First-principles data

[LDA] matlockite-type calcium hydride bromide, 2D form, layer count 3: E_vac − E_VBM = 6.8 eV
[PBEsol] V6GaGe (Pm-3), neutral Ge vacancy, 32-atom cell, from the pure elements: E_f = 4.7 eV
[PBE+rVV10L] orthorhombic SRO, (001) face, thickness t = 5.5 Å: density of states within about 0.2 eV of the Fermi energy = 0.855 states/eV per atom
[MACE-MPA-0+D3(BJ) (machine-learned potential)] ordered Hf0.5Zr0.5SiO4 (I-4m2), neutral Si vacancy (site 1 of 2), 36-atom cell, μ_i = μ_i(pure element): E_f = 14.7 eV
[PBE] Cu2FeGeS4 (Fmm2), substitutional Li on the Fe site, substitution level 1/4: substitutional energy = -1.7 eV
[r2SCAN+rVV10] NbSn3S8 (P-3m1), 2D form, layer count 2 (remark: doubtful: the cells may differ in a second way, such as a distortion that only some of them made, so their differences needn't come from the stated change): work function = 5.9 eV
[SevenNet-0 (machine-learned potential)] HT-clinoenstatite magnesium metasilicate, (001) face, thickness t = 7.4 Å: γ_surf = 1.4 J/m^2
[PET-MAD-S 1.6 (machine-learned potential)] Nb2N3 (P-3m1): formation enthalpy = -0.9 eV/atom
[PBE+D3(BJ)] rock-salt AgBr (Fm-3m), Hg substituting for Ag, 1 in 16 (remark: doubtful: it includes the strain energy of another functional's geometry): substitutional energy = 0.3 eV
[PBE] MnP-type PdSn, (001) face, thickness t = 9.4 Å (remark: doubtful: it includes the strain energy of another functional's geometry): γ_surf = 1.0 J/m^2
[revPBE] rhodium (Rh) (Fm-3m), (111) face, thickness t = 6.6 Å: calculated band gap = 0.0 eV; vs lab value: bulk Rh (Fm-3m): band gap 0 eV (a metal, no gap)
[PBEsol] ThP2 (Pnma): calculated band gap = 0.0 eV